compound & symmetry & method & shear modulus [GPa] & Young's modulus (Y) [GPa] & Poisson ratio (ν) & ρ [g/cm³] & bulk modulus [GPa] & universal anisotropy & experimental value \\
\hline
Mg4Ag2Zn3 & P-3m1 & r2SCAN meta-GGA & 24.0 & 63.8 & 0.33 & 5.41 & 62.5 & 6.6 & - \\
AgC6F5 & Cmcm & r²SCAN+rVV10 & 8.3 & 21.8 & 0.32 & 3.03 & 20.2 & 1.5 & - \\
trigonal TiW$_{2}$ & P$\bar{3}$m1, trigonal & r2SCAN meta-GGA & 86.1 & 231 & 0.34 & 14.4 & 238 & 0.06 & - \\
Pd3Bi2Se2 & C2/m & r2SCAN meta-GGA & 13.6 & 37.8 & 0.39 & 9.52 & 59.2 & 3.0 & - \\
C20H12Ag2O4 & C2/c & r²SCAN+rVV10 & 10.0 & 25.4 & 0.27 & 2.27 & 10.7 & 11 & - \\
hexagonal BaAg$_{2}$Al$_{3}$ & P6/mmm, hexagonal & r2SCAN meta-GGA & 41.1 & 103 & 0.25 & 5.59 & 67.9 & 0.12 & - \\
orthorhombic Ti$_{3}$Pt$_{5}$ & Ibam, orthorhombic & r2SCAN meta-GGA & 77.2 & 207 & 0.34 & 15.1 & 220 & 0.53 & - \\
tetragonal Ti$_{4}$Pt$_{5}$Zn & P4/mmm, tetragonal & r2SCAN meta-GGA & 96.2 & 250 & 0.30 & 13.5 & 207 & 0.60 & - \\
La11Cu4Si6 & C2/m & r2SCAN meta-GGA & 27.9 & 72.0 & 0.29 & 5.82 & 57.0 & 0.28 & - \\
cubic CrCoRuSi & F$\bar{4}$3m, cubic & r2SCAN meta-GGA & 89.8 & 241 & 0.34 & 8.35 & 250 & 2.2 & - \\
monoclinic MgSiS$_{3}$ & P2$_{1}$/m, monoclinic & r²SCAN+rVV10 & 17.6 & 43.3 & 0.23 & 2.30 & 21.9 & 4.9 & - \\
orthorhombic LaAg$_{7}$Zn$_{5}$ & Imm2, orthorhombic & r2SCAN meta-GGA & 24.9 & 68.7 & 0.38 & 8.93 & 93.4 & 1.1 & - \\
trigonal Pt$_{3}$Cu$_{2}$Zn & P$\bar{3}$m1, trigonal & r2SCAN meta-GGA & 56.5 & 156 & 0.38 & 15.8 & 210 & 4.8 & - \\
triclinic BaCo(CO$_{3}$)$_{2}$ & P$\bar{1}$, triclinic & r²SCAN+U & 28.1 & 75.3 & 0.34 & 4.22 & 69.1 & 3.2 & - \\
CaMnAl4SiO3(PO4)3(OH)5 & C2/m & r²SCAN+U & 68.6 & 170 & 0.24 & 3.27 & 109 & 0.27 & - \\
pyrite-type copper disulphide & - & r2SCAN meta-GGA & 36.9 & 97.0 & 0.31 & 4.38 & 86.7 & 0.52 & density 4.24 g/cm³ (pyrite type), bulk modulus 98.8 GPa (powder, X-ray diffraction to 7 GPa) \\
monoclinic Ti$_{7}$Ga$_{3}$ & C2/m, monoclinic & r2SCAN meta-GGA & 50.9 & 132 & 0.30 & 5.54 & 110 & 2.3 & - \\
tetragonal Nb$_{5}$Ir$_{4}$Pt & P4/mmm, tetragonal & r2SCAN meta-GGA & 111 & 294 & 0.32 & 14.9 & 268 & 0.99 & - \\
C5H10BrN3O & P-1 & r²SCAN+rVV10 & 3.8 & 10.4 & 0.37 & 1.78 & 12.7 & 8.5 & - \\
triclinic Ba$_{3}$SrMo$_{4}$O$_{16}$ & P1, triclinic & r2SCAN meta-GGA & 27.5 & 72.3 & 0.32 & 4.86 & 65.0 & 0.58 & - \\
tetragonal SrAg$_{2}$S$_{2}$ & I4$_{1}$/amd, tetragonal & r2SCAN meta-GGA & 17.6 & 46.4 & 0.32 & 5.11 & 40.7 & 1.1 & - \\
tetragonal Sc$_{3}$Au$_{2}$Ga & P4/mmm, tetragonal & r2SCAN meta-GGA & 41.0 & 109 & 0.33 & 8.64 & 104 & 0.94 & - \\
orthorhombic Br (elemental bromine) & Cmce, orthorhombic & r²SCAN+rVV10 & 9.3 & 23.2 & 0.24 & 4.35 & 13.5 & 3.9 & density 3.937 g/cm³ (solid, solid at melting point), bulk modulus 14.3 GPa (solid) \\
cubic BaSr$_{3}$Ag & Pm$\bar{3}$m, cubic & r2SCAN meta-GGA & 8.9 & 22.5 & 0.26 & 3.29 & 15.8 & 0.06 & - \\
Ba2MgCu3Sn4 & P-4m2 & r2SCAN meta-GGA & 30.9 & 78.2 & 0.27 & 6.48 & 55.8 & 0.27 & - \\
tetragonal La$_{2}$Ir$_{3}$ZnGa$_{4}$ & P$\bar{4}$m2, tetragonal & r2SCAN meta-GGA & 20.9 & 59.3 & 0.42 & 10.4 & 125 & 1.8 & - \\
Y2FeRuSi2 & P-4m2 & r2SCAN meta-GGA & 54.9 & 140 & 0.27 & 5.83 & 101 & 0.87 & - \\
monoclinic Y$_{2}$GaAl$_{2}$ & C2/m, monoclinic & r2SCAN meta-GGA & 50.8 & 124 & 0.22 & 4.49 & 74.7 & 0.46 & - \\
Ni2GaO2(BO3) & Pbam & r²SCAN+U & 86.9 & 227 & 0.31 & 5.53 & 196 & 0.78 & - \\
rhombohedral CaSn(BO$_{3}$)$_{2}$ & R$\bar{3}$, rhombohedral & r2SCAN meta-GGA & 64.2 & 165 & 0.29 & 4.17 & 122 & 1.2 & density 4.2 g/cm³ (nordenskiöldine) \\
orthorhombic SrSn & Cmcm, orthorhombic & r2SCAN meta-GGA & 23.5 & 57.8 & 0.23 & 4.91 & 36.1 & 0.27 & density 5.02 g/cm³ (CrB type, X-ray diffraction) \\
orthorhombic Ba$_{4}$IrGa$_{3}$ & Pmm2, orthorhombic & r2SCAN meta-GGA & 10.7 & 28.3 & 0.32 & 5.90 & 25.6 & 2.2 & - \\